Calculated properties

PBEsol gives La3YAg4O4 (I4mm) a formation enthalpy of -2.03 eV atom⁻¹. r²SCAN predicts that the Sc4RuPd3(110) surface (P4/mmm) (6.8 Å film) has an electronic density of states near the Fermi level (within about 0.2 eV) of 0.722 states/eV per atom. HSE06 gives IrPTe (P21/c) a calculated largest spacing between adjacent energy levels near the Fermi level of 1.324 eV and a calculated ε(lowest unoccupied) − ε(highest occupied) of 1.324 eV. PBEsol predicts that the In5P2As3(100) surface (C2) (9.5 Å film) has a specific surface energy of 0.79 J/m^2. PBEsol predicts that Ba2Zn2Se3S (Pm) has a formation enthalpy of -1.30 eV atom⁻¹. r2SCAN+SOC predicts that Pb replacing Sb (PbSb) (4-fold site) in Sb4O5Br2 (P21/c) (6.25% Pb) has a calculated largest spacing between adjacent energy levels near the Fermi level of 2.653 eV and a calculated ε(lowest unoccupied) − ε(highest occupied) of 0.000 eV. Experimentally, undoped Sb4O5Br2 (P21/c) has a band gap of 3.4 eV (powder, UV-vis absorption edge). LDA predicts that a neutral missing O atom (VO) (next to 1 W) in h-WO3 (P63/mcm) (24-atom cell) (remark: doubtful) has a cell spin magnetic moment of 0.001 Bohr magnetons. OFR2 gives IrO2 (P42/mnm) an electronic density of states near the Fermi level (within about 0.4 eV) of 0.487 states/eV per atom. r2SCAN+rVV10 gives Sc2HfIr9 (P4/mmm) an electronic density of states near the Fermi level (within about 0.4 eV) of 0.835 states/eV per atom. HISS predicts that Ba3CaMg (Cmcm) has a calculated energy band gap of 0.00 eV. r2SCAN+SOC gives In replacing Ga (InGa) in ScZn2Ga (P4/mmm) (1 in 8) an electronic density of states near the Fermi level (within about 0.4 eV) of 0.510 states/eV per atom. SCAN0 gives Hg replacing Cd (HgCd) (site 3 of 5) in Cd5ZnS5Te (P3m1) (1 in 20) a calculated largest spacing between adjacent energy levels near the Fermi level of 1.379 eV and a calculated ε(lowest unoccupied) − ε(highest occupied) of 1.379 eV. HSE06 predicts that the BiTeS2O(100) surface (P4/nmm) (11.8 Å film) has a work function φ of 4.94 eV. r²SCAN gives As replacing S (AsS) (site 1 of 3) in Zn6S3SeTe2 (P1) (1 in 6) a unit-cell parameter a of 3.941 Å, a cell parameter along the b axis of 7.057 Å, a c of 10.79 Å, an average distance from the impurity site to the 4 nearest atoms of 2.386 Å and a change in cell volume per atom of 0.681 %. MS1 predicts that a neutral Mo vacancy (site 1 of 2) in TiMo2Se6 (P3m1) (36-atom cell) has an electronic density of states near the Fermi level (within about 0.4 eV) of 0.370 states/eV per atom. LDA predicts that a neutral missing Sc atom (VSc) (6-fold site) in Sc6InS4 (P21/m) (44-atom cell, from the pure elements) (remark: doubtful: it includes the strain energy of another functional's geometry) has an E_f of 2.15 eV. HSE06 predicts that CsRbPtC2 (P3m1) has a formation enthalpy of -0.13 eV atom⁻¹. r²SCAN gives MoGeSi (P4/nmm) a unit-cell parameter a of 3.421 Å, a c of 7.686 Å, a ρ of 7.261 g/cm³, a mean NN distance of 2.549 Å and a minimum atomic pair distance r_min of 2.419 Å. r2SCAN+D3(BJ) gives Ca4Ag4Te4I3Cl (Cm) a formation enthalpy of -1.34 eV atom⁻¹. r²SCAN gives a (100)-cut slab of CaZnAl (about 9 Å thick (on the ordered crystal's own axes), with Mg for the outermost Al) (remark: doubtful) an electronic density of states near the Fermi level (within about 0.2 eV) of 0.618 states/eV per atom. r²SCAN predicts that YCuSb2 (P4/nmm) has a calculated energy band gap of 0.00 eV. PBEsol gives a (110) film of Au3In3Sn2 (about 10 Å thick ({110} on the underlying tetragonal axes), with Ag for the outermost In) a work function φ of 4.40 eV. PBEsol+D3(BJ)+SOC predicts that an isolated sheet of AsSeCl (P3m1) (3 layers) (remark: doubtful) has a work function φ of 4.10 eV. HSE06 predicts that the Ga3Al2P4Sb(010) surface (Imm2) (7.9 Å film) has a specific surface energy of 0.78 J/m^2. r²SCAN predicts that the (11-20) surface of LaIrCoO6 (P312) (10.1 Å film) (remark: doubtful) has an IP of 6.00 eV. MS-PBEl gives AuAgSn4 (C2/m) an electronic density of states near the Fermi level (within about 0.4 eV) of 0.423 states/eV per atom. r²SCAN predicts that a neutral missing Pt atom (VPt) (next to 2 Ga, 8 Pt and 2 Y) in YPt6Ga (P4/mmm) (32-atom cell, from the pure elements) has an E_f of 1.23 eV. PET-OMat-S (machine-learned potential) predicts that LaPdIn4 (Cmcm) (remark: without LO-TO splitting) has a highest Γ-point phonon frequency of 187 cm-1. PET-OMat-S (machine-learned potential) gives Ti4CrGe3 (I4/mcm) a polycrystalline shear modulus in the Voigt-Reuss-Hill approximation of 79.82 GPa, a polycrystalline Young's modulus (Hill) of 201.7 GPa, an elastic constant C11 of 276.7 GPa, an elastic constant C12 of 100.1 GPa, an elastic constant C13 of 64.01 GPa and an elastic constant C33 of 270.8 GPa. MACE-MPA-0 (machine-learned potential) gives Ni substituting for Al in Al6Ge5 (R-3c) (1 in 24) an energy of substitution of -0.04 eV. r2SCAN-L gives Al substituting for Si (site 4 of 5) in Ta3Si5C8 (Pm) (1 in 10) an electronic density of states near the Fermi level (within about 0.4 eV) of 0.363 states/eV per atom. r2SCAN+SOC predicts that the (100) surface of LaScP (I4/mmm) (8.3 Å film) (remark: doubtful: it includes the strain energy of another functional's geometry) has a specific surface energy of 1.06 J/m^2.